Computed values

K<sub>3</sub>PrHo<sub>2</sub>Te<sub>6</sub> (space group C2/m, #12) / r²SCAN+rVV10 / atomic volume: 35.5 Å^3/atom
YNiIn<sub>2</sub> (space group Cmcm, #63) / r2SCAN meta-GGA / atomic volume: 20.6 Å^3/atom; vs observed: volume 20.52 Å³/atom (diffraction)